{"formula": "Ti2HfN3", "sg": "No. 71", "case": "-1.2% uniaxial strain along [100]", "xc": "DFT (PBE)", "lattice parameter a [angstrom]": 3.051, "unit-cell edge length b [angstrom]": 4.366, "unit-cell parameter c [angstrom]": 9.297, "mass per unit volume [g/cm^3]": 8.480, "average nearest-neighbor distance ⟨dNN⟩ [angstrom]": 2.142, "shortest Ti–neighbor distance in the first coordination shell [angstrom]": 2.121}
{"formula": "GeSe", "case": "sheet, +6% uniaxial strain along a shortest lattice vector, other dimensions held", "xc": "GLLB-SC", "computed band gap [eV]": 1.7}
{"formula": "NbTaP2", "sg": "No. 166", "xc": "DFT-LDA", "remark": "doubtful", "Fermi velocity averaged over the Fermi surface [10⁵ m/s]": 5.782}
{"formula": "NbBiTe4", "sg": "No. 74", "xc": "DFT (PBEsol)", "mean atomic volume [Å3/atom]": 32}
{"formula": "AlGaLuN3", "sg": "No. 44", "xc": "MACE-MPA-0 (machine-learned potential)", "enthalpy of formation [eV atom⁻¹]": -1.0}
{"formula": "HCdOCl", "sg": "No. 186", "xc": "HSE06@PBE", "computed lowest direct bandgap [eV]": 3.837}
{"formula": "L21 AlFe2Mn", "xc": "DFT (PBEsol)", "remark": "not the ground state", "mean atomic volume [Å3/atom]": 11}
{"formula": "zinc-blende GaN", "sg": "F-43m", "xc": "PBE+D3(BJ)", "theoretical Vickers hardness (Hv, empirical model) [GPa]": 14.74, "polycrystalline P-wave velocity [km s⁻¹]": 7.445, "transverse wave speed cT in a polycrystalline solid [km s⁻¹]": 4.098, "elastic-constant Debye temperature TD [K]": 594.7, "observed": "Knoop hardness = 1830 kgf/mm² (zincblende); GaN (P63mc): transverse speed of sound = 4.44 km/s (from the single-crystal elastic constants), Debye temperature = 600 K (298 K); GaN (wurtzite, P63mc): longitudinal speed of sound = 8 km/s"}